First-principles data

Formula; Space group; System; expt.; Theory; Remark; Result
rhombohedral CuGeF6; #148; -; -; r2SCAN; -; "crystal density 4.463 g/cm3; mean nearest-neighbor separation 1.834 Å; unit-cell edge length a 4.929 Å; unit-cell parameter c 13.27 Å; average of the 6 shortest interatomic distances from the Ge site 1.810 Å"
hexagonal zinc telluride; #181; -1.2% (11-20) biaxial strain; unstrained ZnTe (F-43m): hole mass 0.6 m_e (300 K); PBEsol; -; "hole conductivity effective mass (directional harmonic mean) 0.099 m_e; energy difference ΔE with respect to the unstrained lattice 2.559 meV/atom; average in-plane stress (σxx + σyy)/2 (tensile > 0) -1.270 GPa"
tetragonal MnCu4S5; #82; +2% equibiaxial strain in (001), other strain components zero; -; r2SCAN; doubtful: the smearing may have much effect on the result; magnetization M 0.11 Bohr magnetons per atom
orthorhombic VRe; #74; constrained to the VCr lattice; -; r2SCAN; -; "density of states within about 0.2 eV of the Fermi energy 0.453 states/eV per atom; Fermi velocity averaged over the Fermi surface 6.910 10⁵ m/s; shear modulus (VRH average) 214.0 GPa; Young's modulus (Voigt–Reuss–Hill average) 560.5 GPa; isotropic Poisson ratio (VRH) 0.310; polycrystalline P-wave velocity 6.929 km s⁻¹"
monoclinic ZnAl2SnN4; #6; +2% (001) biaxial strain; -; PBEsol; -; calculated energy gap 0.70 eV
orthorhombic C3H5F5NNb; #33; -; -; PET-MAD-S 1.6+D3(BJ) (machine-learned potential); -; formation energy per atom -1.39 eV/atom
rhombohedral MgPb3Se2Te2; #160; -1% (10-10) biaxial strain; -; r2SCAN; -; calculated energy gap 0.81 eV
tetragonal HfTiGe2O8; #82; +0.8% (001) biaxial strain; -; r2SCAN; -; cell volume per atom 10.0 A^3/atom
TeSe; P63/mmc; -; -; HSE06; doubtful: it includes the strain energy of another functional's geometry; formation energy per atom 0.35 eV/atom
KGaGeO4; I-4; -; -; PBEsol+D3(BJ); -; lowest zone-center optical phonon frequency (negative if imaginary) 138.9 cm-1
monoclinic Pt2Sn3; #11; +1.5% (010) biaxial strain; unstrained Pt2Sn3 (P63/mmc): volume 21.08 Å³/atom (diffraction); r2SCAN; -; cell volume per atom 23.0 A^3/atom
monoclinic SrTaF7; #11; -; -; r2SCAN0; -; calculated energy gap 8.90 eV